{"compound": "AlNi", "space_group": "R-3m, rhombohedral", "system": "ε_biax = +0.8% in the (0001) plane", "method": "DFT-PBE", "unit-cell parameter a [angstrom]": 2.753, "c-axis lattice parameter [angstrom]": 11.66, "ρ [g/cm^3]": 5.577, "mean NN distance [angstrom]": 2.511, "shortest Al–neighbor distance in the first coordination shell [angstrom]": 2.511, "maximum first-shell bond length around aluminum [angstrom]": 2.753, "observed": "unstrained AlNi (Pm-3m): density 5.86 g/cm³"}
{"compound": "PbTlCl2Br", "space_group": "Pmma, orthorhombic", "system": "P = 1.5 GPa", "method": "DFT-PBEsol", "unit-cell parameter a [angstrom]": 14.37, "lattice constant b [angstrom]": 3.955, "c-axis lattice parameter [angstrom]": 5.765, "ρ [g/cm^3]": 5.701, "mean NN distance [angstrom]": 2.904, "shortest Cl–neighbor distance in the first coordination shell [angstrom]": 2.838}
{"compound": "Ni2PtMn3Sb3", "space_group": "P3m1, trigonal", "method": "DFT-PBEsol", "unit-cell parameter a [angstrom]": 4.184, "c-axis lattice parameter [angstrom]": 10.33, "ρ [g/cm^3]": 8.938, "mean NN distance [angstrom]": 2.524}
{"compound": "Sn2ZnNa6", "space_group": "C2/m, monoclinic", "method": "DFT-PBEsol", "unit-cell parameter a [angstrom]": 9.976, "lattice constant b [angstrom]": 5.433, "c-axis lattice parameter [angstrom]": 9.234, "ρ [g/cm^3]": 2.954, "mean NN distance [angstrom]": 2.965, "β (conventional cell) [degrees]": 98.07, "observed": "a = 10.077, b = 5.473, c = 9.316 Å (single crystal, 293 K, single-crystal X-ray diffraction, on the paper's own axes)"}
{"compound": "Pb2SiN2Cl2", "space_group": "C2/m, monoclinic", "system": "P = 6 GPa", "method": "rVV10", "unit-cell parameter a [angstrom]": 11.23, "lattice constant b [angstrom]": 3.663, "c-axis lattice parameter [angstrom]": 6.417, "ρ [g/cm^3]": 6.840, "mean NN distance [angstrom]": 2.140, "shortest N–neighbor distance in the first coordination shell [angstrom]": 1.668}
{"compound": "AlGa2Sb3", "space_group": "Imm2, orthorhombic", "system": "-1% strain applied along the [100] axis", "method": "DFT-PBEsol", "unit-cell parameter a [angstrom]": 4.299, "lattice constant b [angstrom]": 13.01, "c-axis lattice parameter [angstrom]": 6.150, "ρ [g/cm^3]": 5.133, "mean NN distance [angstrom]": 2.646, "shortest Al–neighbor distance in the first coordination shell [angstrom]": 2.657}
{"compound": "NbCrS4", "space_group": "P-6m2, hexagonal", "system": "P = 6 GPa", "method": "rVV10", "remark": "doubtful", "unit-cell parameter a [angstrom]": 3.182, "c-axis lattice parameter [angstrom]": 11.47, "ρ [g/cm^3]": 4.510, "mean NN distance [angstrom]": 2.391, "shortest Nb–neighbor distance in the first coordination shell [angstrom]": 2.453, "maximum first-shell bond length around niobium [angstrom]": 2.453}
{"compound": "BiSbSeTe2", "system": "sheet", "method": "DFT-PBEsol", "unit-cell parameter a [angstrom]": 4.208, "mean NN distance [angstrom]": 2.957, "out-of-plane distance between the outermost atoms [angstrom]": 7.293}
{"compound": "Al5NiCo4", "space_group": "P4/m, tetragonal", "system": "ε_biax = -1.2% in the (001) plane", "method": "DFT-PBE", "unit-cell parameter a [angstrom]": 6.341, "c-axis lattice parameter [angstrom]": 2.911, "ρ [g/cm^3]": 6.090, "mean NN distance [angstrom]": 2.473, "shortest Al–neighbor distance in the first coordination shell [angstrom]": 2.468, "maximum first-shell bond length around aluminum [angstrom]": 2.911}
{"compound": "SnCuO2", "system": "ultrathin sheet", "method": "DFT-PBE", "unit-cell parameter a [angstrom]": 3.844, "mean NN distance [angstrom]": 2.031, "out-of-plane distance between the outermost atoms [angstrom]": 1.541}
{"compound": "KSbSe2", "space_group": "P2/c, monoclinic", "system": "+3% strain applied along the [001] axis", "method": "DFT-PBE", "unit-cell parameter a [angstrom]": 6.695, "lattice constant b [angstrom]": 6.610, "c-axis lattice parameter [angstrom]": 13.94, "ρ [g/cm^3]": 3.770, "mean NN distance [angstrom]": 2.774, "shortest Sb–neighbor distance in the first coordination shell [angstrom]": 2.608}
{"compound": "Dy2VSe5", "space_group": "Pbam", "method": "DFT-PBE", "unit-cell parameter a [angstrom]": 8.115, "lattice constant b [angstrom]": 11.58, "c-axis lattice parameter [angstrom]": 3.834}
{"compound": "CoAl6", "space_group": "I4/mmm", "method": "DFT-PBEsol", "unit-cell parameter a [angstrom]": 2.782, "c-axis lattice parameter [angstrom]": 26.73, "ρ [g/cm^3]": 3.545, "mean NN distance [angstrom]": 2.640}
{"compound": "Si4Ge3C", "space_group": "P-43m", "system": "+1% uniaxial strain along [111]", "method": "DFT-PBE", "unit-cell parameter a [angstrom]": 5.296, "ρ [g/cm^3]": 3.826, "mean NN distance [angstrom]": 2.167, "shortest Si–neighbor distance in the first coordination shell [angstrom]": 2.032, "maximum first-shell bond length around silicon [angstrom]": 2.046, "average strain perpendicular to the loading direction [%]": -0.163}
{"compound": "NiCoPt6Si8", "space_group": "Cm, monoclinic", "system": "ε_biax = +2% in the (001) plane", "method": "DFT-PBEsol", "unit-cell parameter a [angstrom]": 11.98, "lattice constant b [angstrom]": 7.213, "c-axis lattice parameter [angstrom]": 5.336, "ρ [g/cm^3]": 10.90, "mean NN distance [angstrom]": 2.367, "shortest Si–neighbor distance in the first coordination shell [angstrom]": 2.321}
{"compound": "AlGaP2", "space_group": "R3m, rhombohedral", "system": "ε_biax = -0.75% in the (11-20) plane", "method": "DFT-PBEsol", "unit-cell parameter a [angstrom]": 3.841, "c-axis lattice parameter [angstrom]": 18.76, "ρ [g/cm^3]": 3.279, "mean NN distance [angstrom]": 2.350, "shortest Ga–neighbor distance in the first coordination shell [angstrom]": 2.350, "maximum first-shell bond length around gallium [angstrom]": 2.358}
{"compound": "Li3Al2", "space_group": "R-3m", "system": "+3.6% biaxial strain in the (11-20) plane", "method": "DFT-r2SCAN", "unit-cell parameter a [angstrom]": 4.555, "ρ [g/cm^3]": 1.447, "mean NN distance [angstrom]": 2.743, "shortest Al–neighbor distance in the first coordination shell [angstrom]": 2.705, "maximum first-shell bond length around aluminum [angstrom]": 3.341, "(11-20) out-of-plane strain [%]": -0.429, "observed": "unstrained Li3Al2 (R-3m): a = 4.482, c = 14.18 Å (powder X-ray diffraction)"}
{"compound": "CdZnSSe", "space_group": "Pm, monoclinic", "system": "-1% strain applied along the [010] axis", "method": "DFT-r2SCAN", "unit-cell parameter a [angstrom]": 7.132, "lattice constant b [angstrom]": 4.012, "c-axis lattice parameter [angstrom]": 7.140, "ρ [g/cm^3]": 5.022, "mean NN distance [angstrom]": 2.428, "shortest Cd–neighbor distance in the first coordination shell [angstrom]": 2.532}
{"compound": "Sc7InN8", "space_group": "P2/m", "system": "-3.6% uniaxial strain along [001]", "method": "DFT-PBE", "unit-cell parameter a [angstrom]": 5.606, "lattice constant b [angstrom]": 3.236, "c-axis lattice parameter [angstrom]": 10.26, "ρ [g/cm^3]": 4.899, "mean NN distance [angstrom]": 2.232, "shortest N–neighbor distance in the first coordination shell [angstrom]": 2.209}
{"compound": "orthorhombic TaNaO3", "space_group": "Pnma, orthorhombic", "method": "DFT-PBEsol", "unit-cell parameter a [angstrom]": 5.532, "lattice constant b [angstrom]": 7.787, "c-axis lattice parameter [angstrom]": 5.471, "ρ [g/cm^3]": 7.100, "mean NN distance [angstrom]": 2.066, "shortest Na–neighbor distance in the first coordination shell [angstrom]": 2.402, "observed": "a = 3.881 Å (perovskite, pseudocubic one-formula cell, on the paper's own axes), density 7.127 g/cm³ (single crystal)"}
{"compound": "Al3GaB2P6", "space_group": "Cm, monoclinic", "method": "DFT-PBE", "unit-cell parameter a [angstrom]": 13.71, "lattice constant b [angstrom]": 3.612, "c-axis lattice parameter [angstrom]": 8.767, "ρ [g/cm^3]": 2.836, "mean NN distance [angstrom]": 2.151, "β (conventional cell) [degrees]": 105.0}
{"compound": "AlSc2YN4", "space_group": "I-4m2, tetragonal", "system": "ε_biax = -0.75% in the (001) plane", "method": "DFT-PBEsol", "unit-cell parameter a [angstrom]": 4.510, "c-axis lattice parameter [angstrom]": 8.941, "ρ [g/cm^3]": 4.782, "mean NN distance [angstrom]": 2.179, "shortest Sc–neighbor distance in the first coordination shell [angstrom]": 2.165, "maximum first-shell bond length around scandium [angstrom]": 2.329}
{"compound": "β-tridymite SiO2", "space_group": "P63/mmc", "method": "DFT-r2SCAN", "unit-cell parameter a [angstrom]": 5.236, "c-axis lattice parameter [angstrom]": 8.542, "ρ [g/cm^3]": 1.968, "mean NN distance [angstrom]": 1.603, "shortest O–neighbor distance in the first coordination shell [angstrom]": 1.602, "maximum first-shell bond length around oxygen [angstrom]": 1.603, "observed": "a = 5.03, c = 8.22 Å (high tridymite, above 200 C), density 2.2 g/cm³ (high tridymite, given as specific gravity)"}
{"compound": "ZnCd2Te3", "space_group": "I-4m2, tetragonal", "method": "DFT-PBEsol", "unit-cell parameter a [angstrom]": 4.478, "c-axis lattice parameter [angstrom]": 19.17, "ρ [g/cm^3]": 5.816, "mean NN distance [angstrom]": 2.727}